Experimentally, unstrained MnCo2Ga (L21 full Heusler, Fm-3m) has a Debye temperature of 360 K (single crystal, calorimetric, specific heat). Within PBEsol, MnCo2Ga [Fm-3m] (on the lattice of MnCo2Sb) is found to have an elastic Debye temperature θ_D of 380.4 K. Within SevenNet-0 (machine-learned potential), In3B2AlSb6 [C222] (remark: doubtful: it relaxed to a cell whose proportions differ from the given one's by over 8%) is found to have an elastic Debye temperature θ_D of 153.4 K.